* ZnAlInS2Te2 (space group C2): B3LYP computed energy band gap 2.14 eV
* MgLa2MnO6 (space group R-3): PBEsol E_f -3.00 eV/atom
* BaCdMnZn2As2O2 (space group I4mm), on the lattice of BaSrMnZn2As2O2: HSE06 computed energy band gap 0.00 eV
* Zr2AlC MAX phase (space group P63/mmc): SG4 electronic DOS in a window of about ±0.2 eV centered on the Fermi energy 0.338 states/eV per atom
* Pb3SeTe2 (space group P-3m1): LDA V/N 30.6 Å³/atom
* Hf4Fe4Co2Rh2AlIn3 (space group Fmm2): PBEsol V/N 14.7 Å³/atom
* Na2Al2As3 (space group P21/c), -1.2% biaxial strain in the (010) plane: HSE06 computed energy band gap 1.85 eV
* ordered SnHgSe1.5Te0.5 (space group R3m): PET-OMat-S (machine-learned potential) (remark: without LO-TO splitting) highest phonon wavenumber at q = 0 (without LO–TO splitting) 163 cm-1
* wurtzite-derived Mg2PN3: HSE06 electron band mass 0.40 m_e
* NaF2H (space group R-3m): SevenNet-0 (machine-learned potential) E_f -2.25 eV/atom [experiment: formation enthalpy -216.6 kcal/mol (298 K)]
* Mo3Pt2Cu3 (space group R32): HSE06 V/N 14.4 Å³/atom
* ordered Mg2SI1.5Br0.5 (space group Cm), cell parameters taken from Mg4Se2I3Br: GW (G0W0@r2SCAN) computed minimum direct band gap 4.488 eV
* A-type Y2O3 (space group P-3m1), -3% uniaxial strain along [11-20]: B3PW91 computed minimum direct band gap 6.363 eV [experiment: unstrained Y2O3 (Ia-3): band gap 5.5 eV]
* rock salt scandium monoselenide (space group Fm-3m): HSE06 V/N 20.1 Å³/atom [experiment: volume 20.09 Å³/atom (diffraction)]
* aluminum, at a pressure of 5 GPa: PBEsol electronic DOS in a window of about ±0.2 eV centered on the Fermi energy 0.376 states/eV per atom, mean Fermi speed 14.69 10⁵ m/s, enthalpy referenced to the body-centred cubic phase -110.3 meV/atom
* TiVCr2N4 (space group Pmm2): r2SCAN (remark: doubtful: it includes the strain energy of another functional's geometry) E_f -1.21 eV/atom
* AgCu (space group P2_1/m), ε_[001] = +0.75%, uniaxial: EAM (force field) V/N 14.6 Å³/atom
* manganese pyrovanadate (space group C2/c): PET-OMat-S (machine-learned potential) lowest optical phonon frequency at Γ (imaginary shown as negative) 72.07 cm-1
* monoclinic perovskite bismuth manganite (space group C2/c), spin-paired calculation: PBEsol V/N 10.9 Å³/atom
* C2H6N4Se2 (space group P2_1/c), +0.5% equibiaxial strain in (001): LDA computed energy band gap 1.29 eV
* Ni2Zn (space group Immm): PBEsol+DMFT maximum long-time d-shell magnetic moment in the paramagnetic phase 0.164 μ_B, largest equal-time local magnetic moment of any d shell 0.965 μ_B, quasiparticle mass enhancement 1.739
* SrVF6 (space group R-3m), spins alternating (10-10) planes: HSE06 largest atomic spin magnetic moment 0.957 μ_B
* Ti2InN MAX phase: r2SCAN-L electronic DOS in a window of about ±0.2 eV centered on the Fermi energy 0.565 states/eV per atom
* La2MnCo3P4 (space group P-4m2), cell parameters taken from La2MnIr3P4: r2SCAN magnetic moment per atom 0.51 Bohr magnetons per atom
* Ta2Ir5RuSi4 (space group I4/mmm): TM electronic DOS in a window of about ±0.4 eV centered on the Fermi energy 0.447 states/eV per atom
* Pd2AuTe6 (space group P-31m): PBEsol electronic DOS in a window of about ±0.2 eV centered on the Fermi energy 0.510 states/eV per atom
* AgZn5 (space group P-62m): PET-OMAD-S (machine-learned potential) E_f -0.06 eV/atom
* La3Cu2Zn4 (space group C2/m): r2SCAN a-axis lattice constant 10.81 Å, lattice constant b 4.505 Å, c 8.691 Å, density ρ 6.787 g/cm³, mean nearest-neighbour (NN) spacing 2.786 Å, β (conventional cell) 111.4 deg
* FeNi (space group R-3m): PBEsol magnetic moment per atom 1.57 Bohr magnetons per atom [experiment: Fe0.5Ni0.5 (alloy, Fm-3m): saturation moment per atom 1.56 μB (single crystal, 300 K, disordered, volume magnetization)]
* TaPd7 (space group Fm-3m): LDA electronic DOS in a window of about ±0.2 eV centered on the Fermi energy 0.822 states/eV per atom
* RbKHfCl6 (space group I-4): LAK V/N 28.0 Å³/atom
* Al3GaP4S12Se4 (space group P1): M11-L electron band mass 0.87 m_e